Calculated properties

crystal	symmetry	system	method	cell volume per atom [Å^3/atom]	measured
tetragonal CsKAgSbCl<sub>6</sub>	P4<sub>2</sub>/mmc	-	DFT-PBEsol	29.2	-
cubic perovskite BaTiO<sub>3</sub>	-	+1.5% uniaxial strain along [111]	PET-OMAD-S (machine-learned potential)	12.7	unstrained BaTiO3 (Pm-3m): volume 12.86 Å³/atom (diffraction)
tetragonal CrSeO<sub>5</sub>	P4/n	-	PBE+U	11.6	-
trigonal MnFe<sub>2</sub>	P-3m1	-	MEAM (force field)	12.0	-
trigonal SnSi<sub>2</sub>CGe<sub>2</sub>	P3m1	-2% biaxial strain in the (0001) plane	DFT-PBEsol	18.7	-
orthorhombic Ta<sub>2</sub>O<sub>5</sub>	Cmmm	-0.5% biaxial strain in the (100) plane	PET-MAD-S 1.6+D3(BJ) (machine-learned potential)	13.6	unstrained Ta2O5 (Pmmm): volume 12.73 Å³/atom (diffraction)
NaLiTaNbO6	R3	-1.5% biaxial strain in the (11-20) plane	DFT-PBE	11.5	-
FeSi-type RuSi	-	-	DFT-PBEsol	12.9	-
orthorhombic ZnGeO<sub>2</sub>	Cmc2<sub>1</sub>	-	DFT-PBEsol	11.8	-
orthorhombic TiPdSi<sub>2</sub>	Pmn2<sub>1</sub>	+1% uniaxial strain along [001]	DFT-PBEsol	14.2	-
Cs2K3NaO2Te	P-4m2	-	DFT-r2SCAN	35.7	-
orthorhombic Ti<sub>2</sub>TaWAl<sub>8</sub>	Imm2	+1.5% uniaxial strain along [100]	DFT-PBEsol	15.5	-
NiTi3	R-3m	-	EAM (force field)	16.2	-
Bi2Sb2Se3Te3	R3m	+2% uniaxial strain along [1-100]	SevenNet-l3i5+D3(BJ) (machine-learned potential)	29.7	-
orthorhombic GaAlAs<sub>2</sub>	C222	-	PET-OMat-S (machine-learned potential)	23.7	-
antiperovskite Ti<sub>3</sub>TlC	-	-	DFT-PBEsol	14.9	-